DFT results

When cubic Mn3Ni2Si (space group Fd-3m) is calculated with PBE, the volume is 12.7 A^3/atom.
We ran PBE+D3(BJ) on monoclinic Pt3S2Se4 (space group C2/m) and found that its volume is 19.1 A^3/atom.
When tetragonal ordered PbHf0.5Zr0.5O3 (space group P4mm) is calculated with SevenNet-0 (machine-learned potential), the volume is 14.9 A^3/atom.
We ran PBEsol on trigonal InAl4BN6 (space group P3m1) and found that its volume is 10.5 A^3/atom.
We ran PBE+D3 on CdZnTe2 (space group R3m) (-2.4% biaxial strain in the (0001) plane) and found that its volume is 30.9 A^3/atom.
We ran r²SCAN on tetragonal Lu2CuGa8 (space group P4/mmm) and found that its volume is 17.6 A^3/atom.
We ran PBEsol on monoclinic In4Ga2P3Sb3 (space group Cm) (+1.6% biaxial strain in the (001) plane) and found that its volume is 28.2 A^3/atom.
When triclinic CsTlAs2F12 (space group P-1) (-3.6% biaxial strain in the (001) plane) is calculated with PET-MAD-S 1.6 (machine-learned potential), the volume is 15.5 A^3/atom.
We ran PBEsol on trigonal ordered Mg0.25Cd0.5Zn0.25S (space group P3m1) (+1.5% biaxial strain in the (0001) plane) and found that its volume is 23.2 A^3/atom.
We ran PET-OMat-S (machine-learned potential) on hexagonal RuGe (space group P63/mmc) (started as NiAs type) and found that its volume is 15.6 A^3/atom.
We ran PBE+D3 on orthorhombic In2BSb3 (space group Imm2) and found that its volume is 29.0 A^3/atom.
We ran PET-MAD-S 1.6 (machine-learned potential) on Hf2Nb3N5 (space group R-3m) and found that its volume is 11.2 A^3/atom.
We ran LDA on orthorhombic HfFe6Ga6 (space group Immm) and found that its volume is 12.7 A^3/atom.
We ran MACE-MPA-0 (machine-learned potential) on monoclinic Cr3Se4 (space group C2/m) (+2% uniaxial strain along [010]) and found that its volume is 20.4 A^3/atom.
We ran r²SCAN on Mg2Cl3Br (space group P-6m2) and found that its volume is 26.7 A^3/atom.
We ran PBEsol on trigonal AgCuRu (space group P3m1) and found that its volume is 13.8 A^3/atom.
When Heusler TaRu2Al (space group Fm-3m) (at 10 GPa) is calculated with PBE, the volume is 14.2 A^3/atom.
When LaLuO3 (space group P3m1) is calculated with PBE, the volume is 14.6 A^3/atom.
When tetragonal Y2AuAgSb4 (space group P-4m2) is calculated with revPBE, the volume is 25.3 A^3/atom.
We ran LDA on cubic MgCu2O4 (space group Fd-3m) (remark: doubtful) and found that its volume is 10.2 A^3/atom.
When CrB-type YGe is calculated with LDA, the volume is 21.4 A^3/atom.
When tetragonal LaSi2NbO8 (space group I-4m2) (+2.4% biaxial strain in the (100) plane) is calculated with PBEsol, the volume is 12.2 A^3/atom.
We ran PET-OMAD-S (machine-learned potential) on orthorhombic ordered Ba0.5Ca0.5TiO3 (space group Amm2) (-1% biaxial strain in the (001) plane) and found that its volume is 11.9 A^3/atom.
We ran PBE on trigonal PbZnSe2 (space group P3m1) (at 2 GPa) and found that its volume is 29.2 A^3/atom.
When In3GaO6 (space group R3) is calculated with SevenNet-0+D3(BJ) (machine-learned potential), the volume is 12.2 A^3/atom.
When Ni4N (space group Pm-3m) (+1% biaxial strain in the (110) plane) is calculated with MACE-MPA-0 (machine-learned potential), the volume is 10.1 A^3/atom.
When orthorhombic Ga3PAs2 (space group Pmn21) is calculated with GFN1-xTB (tight binding), the volume is 23.5 A^3/atom.
When Na2LiAlF6 (space group Fm-3m) is calculated with PET-OMAD-S (machine-learned potential), the volume is 10.8 A^3/atom. When Na2LiAlF6 (P21/c) is measured, the volume is 10.63 Å³/atom (293 K, diffraction).
We ran RPBE on hexagonal SnO2 (space group P6222) and found that its volume is 23.7 A^3/atom. Experimentally, SnO2 (P42/mnm) has a volume of 11.92 Å³/atom (diffraction).
We ran LDA on tetragonal Cs2HgF4 (space group I4/mmm) and found that its volume is 20.7 A^3/atom.
We ran MACE-MPA-0 (machine-learned potential) on trigonal Ga2AlP2As (space group P3m1) (-2% uniaxial strain along [1-100]) and found that its volume is 21.5 A^3/atom.
When AlVC2 (space group R3m) is calculated with PET-OMat-S (machine-learned potential), the volume is 12.0 A^3/atom.